Simulation summary

HSE06 gives Cs2LuScTe4 [R-3m] a heat of formation of -1.49 eV atom⁻¹.

MACE-MPA-0 (machine-learned potential) predicts that Ba2LuTaO6 [P4/mmm] has a heat of formation of -3.27 eV atom⁻¹.

PBEsol predicts that Rh3Co5 [I-4m2] has a D(E) averaged from about 0.2 eV below to about 0.2 eV above EF of 1.502 states/eV per atom, a spin polarization ratio near the Fermi energy of -24.12 % and a maximum local spin moment of 1.617 μB.

SevenNet-0 (machine-learned potential) predicts that MgTi3Ru4 [R-3m] has a C44 of 49.64 GPa, a Poisson's ratio (Voigt–Reuss–Hill average) of 0.378, a longitudinal wave velocity of the polycrystalline aggregate of 5.401 km s⁻¹, a polycrystalline shear wave velocity of 2.393 km s⁻¹ and a ΘD (elastic) of 326.8 K.

PBEsol gives Cs2YbBrCl3 [Cmmm] a heat of formation of -2.27 eV atom⁻¹.

r²SCAN gives LaBiO4 [C2/c] (+0.5% [010] uniaxial strain) a V/N of 14.9 Å3/atom.

PBEsol predicts that FeNi2Te4 [C2/m] has a magnetic moment of 0.05 μB/atom.

HSE06 gives Cu4NiSi2S7 [C2] (at 6 GPa) a maximum local spin moment of 1.432 μB.

SevenNet-0 (machine-learned potential) gives Bi4SiSe8 [F-43m] a compression modulus of 25 GPa.

r²SCAN predicts that PdCuAuIn [Pmmm] (at 1.5 GPa) has a V/N of 15.9 Å3/atom.

PBEsol predicts that MnCo2Ga3 [P4/mmm] (on the lattice of MnCo2Al3) has an average distance from each atom to its closest neighbor of 2.460 Å and an average distance from the Ga site to its first coordination shell of 2.608 Å.

HSE06+D3 predicts that BF2 [P21/c] has a shortest B nearest-neighbour distance of 1.320 Å and a maximum distance from B to its first-shell neighbors of 1.328 Å.

PBEsol gives MgCd3O4 [Pmmm] a D(E) averaged from about 0.2 eV below to about 0.2 eV above EF of 0.089 states/eV per atom.

SOGGA11 gives Li3VO4 [P2/c] (on the lattice of Li3NbO4) a harmonic mean of the directional hole effective masses of 1.929 m0.

HSEsol gives C8H10 [Pbca] ((100) biaxial strain, ε∥ = -4.5%, ε⊥ = 0) a computed Eg (direct) of 6.911 eV.

rVV10 gives C6H2Cl2O4 [P21/c] (-1% (001) biaxial strain) a computed band-gap energy of 0.86 eV.

PBEsol predicts that MgLa2Co2 [Cmmm] has a maximum distance from Mg to its first-shell neighbors of 3.057 Å.

MACE-MPA-0 (machine-learned potential) predicts that Rh5Co7 [P3m1] has a shear modulus (VRH average) of 107.7 GPa, an E_VRH of 278.4 GPa, a C11 of 397.9 GPa, a C12 of 158.5 GPa, a C13 of 129.5 GPa and a C33 of 385.8 GPa.

optB88-vdW gives NaHg [Cmcm] (at 1 GPa) a D(E) averaged from about 0.4 eV below to about 0.4 eV above EF of 0.374 states/eV per atom.

PBEsol predicts that Nb2Pb [I4/mmm] has a computed band-gap energy of 0.00 eV.

PBEsol gives MnSi [Pm-3m] a V/N of 10.6 Å3/atom. In experiments on MnSi (P213), the volume is 11.82 Å³/atom (diffraction).

rev-vdW-DF2 predicts that CdSnZn2O4 [Imm2] has a V/N of 16.1 Å3/atom.

PBEsol+DMFT gives CrMnPt6 [P4/mmm] a maximum long-time d-shell magnetic moment in the paramagnetic phase of 3.917 μB and a largest instantaneous d-shell moment m_inst of 4.027 μB.

r²SCAN gives Pb2YSbO6 [Fm-3m] a computed band-gap energy of 2.91 eV.

LDA (VWN) predicts that ZrGe2 [P4/nmm] (remark: doubtful: it includes the strain energy of another functional's geometry) has a total-energy difference E − E_P6222 of 173.5 meV per atom.

MACE-MPA-0 (machine-learned potential) predicts that SrCaLa2Ag2S6 [Pm] (remark: without LO-TO splitting) has a highest-frequency Γ mode without LO–TO splitting of 271 cm⁻¹.

optB88-vdW predicts that Ni3SbI3 [Pm] has a heat of formation of -0.13 eV atom⁻¹.

LDA predicts that A15 Nb3Ir (-1.2% (111) biaxial strain) has a D(E) averaged from about 0.2 eV below to about 0.2 eV above EF of 0.695 states/eV per atom.

r²SCAN predicts that Lu5BiS4 [Immm] has a theoretical density of 9.408 g/cc, an average distance from each atom to its closest neighbor of 2.699 Å, an a of 3.915 Å, a lattice constant b of 5.600 Å, a c of 19.52 Å and a S-site bond length averaged over the 6 nearest neighbours of 2.744 Å.

HSE06 gives Ba2CdSn2O7 [I4/mmm] (at 10 GPa) a V/N of 13.8 Å3/atom.

rev-vdW-DF2 gives Sn6Se5Te [C2/m] (at 2 GPa) a computed band-gap energy of 0.00 eV.

PBEsol predicts that FePt6Ni [P4/mmm] (-1% (001) biaxial strain) has an a of 3.802 Å, a c of 7.742 Å, a theoretical density of 19.07 g/cc, an average distance from each atom to its closest neighbor of 2.688 Å, a shortest Fe nearest-neighbour distance of 2.688 Å and a maximum distance from Fe to its first-shell neighbors of 2.710 Å.